MnFeCoPd in P4mm by DFT-PBEsol -> Drude ħω_p (c-axis component) 4.018 eV, direction-averaged resistivity scaling figure of merit (ρ0λ) 9.066 10⁻¹⁶ Ω m², ρ0λ within the basal plane 8.538 10⁻¹⁶ Ω m², ρ0 × λ (∥ c) 10.34 10⁻¹⁶ Ω m²
CuNi in P4/nmm by DFT-PBE -> Drude ħω_p (c-axis component) 5.201 eV, direction-averaged resistivity scaling figure of merit (ρ0λ) 7.345 10⁻¹⁶ Ω m², ρ0λ within the basal plane 6.731 10⁻¹⁶ Ω m², ρ0 × λ (∥ c) 8.985 10⁻¹⁶ Ω m²
NiFe in I4_1/amd by DFT-PBEsol -> Drude ħω_p (c-axis component) 6.045 eV, direction-averaged resistivity scaling figure of merit (ρ0λ) 7.208 10⁻¹⁶ Ω m², ρ0λ within the basal plane 7.716 10⁻¹⁶ Ω m², ρ0 × λ (∥ c) 6.368 10⁻¹⁶ Ω m²
iron palladium in P6_3/mmc by DFT-PBE -> Drude ħω_p (c-axis component) 4.983 eV, direction-averaged resistivity scaling figure of merit (ρ0λ) 9.423 10⁻¹⁶ Ω m², ρ0λ within the basal plane 8.214 10⁻¹⁶ Ω m², ρ0 × λ (∥ c) 13.35 10⁻¹⁶ Ω m²
CoPd in R-3m by DFT-PBE -> Drude ħω_p (c-axis component) 5.987 eV, direction-averaged resistivity scaling figure of merit (ρ0λ) 6.548 10⁻¹⁶ Ω m², ρ0λ within the basal plane 5.979 10⁻¹⁶ Ω m², ρ0 × λ (∥ c) 8.088 10⁻¹⁶ Ω m²
RuCo2Ni in P-6m2 by DFT-PBEsol -> Drude ħω_p (c-axis component) 5.111 eV, direction-averaged resistivity scaling figure of merit (ρ0λ) 5.996 10⁻¹⁶ Ω m², ρ0λ within the basal plane 5.677 10⁻¹⁶ Ω m², ρ0 × λ (∥ c) 6.756 10⁻¹⁶ Ω m²
SrPb2Si2 in P-3m1 by DFT-PBEsol (remark: doubtful) -> Drude ħω_p (c-axis component) 1.731 eV, ρ0 × λ (∥ c) 83.16 10⁻¹⁶ Ω m²
Al3N2As in P3m1 by DFT-PBE (remark: doubtful) -> Drude ħω_p (c-axis component) 3.447 eV, ρ0 × λ (∥ c) 27.25 10⁻¹⁶ Ω m²
NbTiN2 in R3m, on the lattice of HfTiN2 by DFT-PBEsol (remark: doubtful) -> Drude ħω_p (c-axis component) 4.568 eV [measured: Ti0.5Nb0.5N (alloy, Fm-3m): plasma energy 8.57 eV (film, ellipsometry)]
CoCu2 in I4/mmm by DFT-PBEsol -> Drude ħω_p (c-axis component) 6.449 eV, direction-averaged resistivity scaling figure of merit (ρ0λ) 7.160 10⁻¹⁶ Ω m², ρ0λ within the basal plane 6.695 10⁻¹⁶ Ω m², ρ0 × λ (∥ c) 8.316 10⁻¹⁶ Ω m²
RuCo in R-3m by DFT-PBEsol (remark: not the ground state) -> Drude ħω_p (c-axis component) 7.699 eV, direction-averaged resistivity scaling figure of merit (ρ0λ) 3.937 10⁻¹⁶ Ω m², ρ0λ within the basal plane 3.800 10⁻¹⁶ Ω m², ρ0 × λ (∥ c) 4.242 10⁻¹⁶ Ω m²
CoPdNi2 in R3m by DFT-PBE -> Drude ħω_p (c-axis component) 5.423 eV, direction-averaged resistivity scaling figure of merit (ρ0λ) 5.945 10⁻¹⁶ Ω m², ρ0λ within the basal plane 5.154 10⁻¹⁶ Ω m², ρ0 × λ (∥ c) 8.576 10⁻¹⁶ Ω m²